NiZnGa₂ (P3̄m1) | PBEsol | V/N 15.6 Å^3/atom
Ca₂TiSnO₆ (P4/mmm), same cell size and shape as Pb₂TiSnO₆ | HSE03 | calculated smallest valence-to-conduction band gap at the same k-point 3.701 eV
NaSb (Fd3̄m) | PBE | mass density 4.260 g/cc | mean nearest-neighbour distance 3.322 angstrom | lattice constant a 7.671 angstrom | mean distance between the antimony site and the 8 closest atoms 3.322 angstrom [experimental value: NaSb (monoclinic, P21/c): density 4.03 g/cm³ (calculated density)]
KAu₃S₂ (C2/m), uniaxial [001] strain of +2.25% | PBEsol+D3(BJ) | calculated smallest valence-to-conduction band gap at the same k-point 1.165 eV
Cd₃ZnO₄ (P1) | PBE (remark: doubtful: the cells may differ in a second way, such as a distortion that only some of them made, so their differences needn't come from the stated change) | calculated energy gap 0.00 eV [experimental value: Cd3ZnO4 (alloy, Fm-3m): optical gap 2.8 eV]
ScSi2NbO8 (I-4m2) | MACE-MPA-0+D3(BJ) (machine-learned potential) | lowest zone-centre optic mode frequency (negative when imaginary) 133.2 cm⁻¹
Mg₄ZrSnO₈ (P2/m), +3% (001) biaxial strain | r2SCAN | energy relative to the unstrained structure 16.16 meV atom⁻¹ | average in-plane stress (σ_xx + σ_yy)/2 (tensile > 0) 7.557 GPa
Mn₃Co₃Pt₂ (P4mm), under uniaxial strain of +2.4% in the [110] direction, other dimensions fixed | PBE (remark: not the ground state) | mean nearest-neighbour distance 2.586 angstrom | shortest Mn–neighbor distance in the first coordination shell 2.604 angstrom | first-shell Mn bond distance (max.) 2.849 angstrom